B1 lead(II) telluride, -1.5% isotropic strain within the (110) plane by GFN1-xTB (tight binding) -> volume 29.6 Å³ per atom; vs lab value: unstrained PbTe (Fm-3m): volume 33.73 Å³/atom (diffraction)
Hf<sub>2</sub>MgCaP<sub>4</sub> in #123, [110]–[001] shear strain: +2.25% by r2SCAN -> mean distance to the nearest neighbour 2.667 Å, shortest distance from Mg to its first shell of neighbours 2.667 Å, longest distance from Mg to its first shell of neighbours 2.691 Å
Pb3ZrTi2O9 in Pmm2, +0.8% biaxial strain in the (001) plane by PBE -> energy relative to the unstrained cell 0.577 meV/atom, mean in-plane stress, positive in tension 0.726 GPa
Zn$_{4}$V$_{2}$O$_{9}$ in #165 by PBE+U -> formation energy -1.99 eV per atom
ordered GaP$_{0.6}$As$_{0.4}$ in #119 by PET-MAD-S 1.6 (machine-learned potential) -> formation energy -0.48 eV per atom
SnSSe, freestanding sheet by PBEsol -> calculated smallest direct gap 1.055 eV
In$_{4}$Al$_{4}$N$_{5}$P$_{3}$ in #6 by PET-OMat-S (machine-learned potential) -> formation energy -0.39 eV per atom
B2 AuCd by PBE -> formation energy -0.19 eV per atom; vs lab value: formation enthalpy -37.8 kJ/mol